Simulation summary

In the lab, GeNi (Pnma) shows a = 5.4, b = 3.45, c = 5.85 Å (powder, X-ray diffraction, on the paper's own axes). When orthorhombic GeNi (space group Pnma, #62) is calculated with r2SCAN, the cell length a is 5.321 Å, the lattice parameter b is 3.436 Å, the lattice parameter c is 5.810 Å, the density is 8.210 g/cc, the mean nearest-neighbor separation is 2.324 Å and the mean bond length at the Ni site for 10-fold coordination is 2.560 Å.

When Hf4Cr2ZnCd (space group Pmmm) (2 + 2 superlattice) is calculated with MACE-MPA-0 (machine-learned potential), the mean atomic volume is 18.3 Å³/atom.

When monoclinic GeS2Se2Si (space group P21, #4) ((2,2) superlattice) is calculated with HSE06+D3, the calculated band gap is 2.92 eV.

Experiment gives GeSe2 (phase not stated) a formation enthalpy of -90 kJ/mol (298 K). We ran PET-MAD-S 1.6 (machine-learned potential) on tetragonal GeSe2 (space group I-42d, #122) and found that its formation energy per atom is -0.31 eV per atom.

We ran PBEsol on tetragonal GaGeSc2Ti2 (space group P4/nmm, #129) ((2,2) superlattice) and found that its 589 nm reflectivity is 52.51 %, its refractive index n (λ = 589 nm) is 3.149, its imaginary refractive index (589 nm) is 3.051, its refractive index n (λ = 193 nm) is 1.883 and its imaginary refractive index (193 nm) is 2.411.

When a sheet of MgSnSi2O6 is calculated with LDA, the calculated smallest valence-to-conduction band gap at the same k-point is 4.068 eV.

When TiRhCu2Ni2 (space group P-4m2) (2 + 2 superlattice) is calculated with PET-OMat-S (machine-learned potential), the modulus of rigidity (Hill average) is 80.02 GPa, the E_VRH is 209.4 GPa, the Poisson's ratio (Voigt–Reuss–Hill average) is 0.308, the aggregate compressional wave velocity VP is 5.725 km s⁻¹, the transverse sound velocity vt of the polycrystalline aggregate is 3.013 km s⁻¹ and the θD^el is 433.2 K.

When HfTiCu3 (space group P4mm) (1 + 1 superlattice) is calculated with LDA, the density of electronic states g(E) within roughly 0.4 eV on either side of the Fermi level is 0.536 states/eV per atom, the spin polarisation near the Fermi level is 1.01 % and the maximum atom-resolved spin moment is 0.190 Bohr magnetons.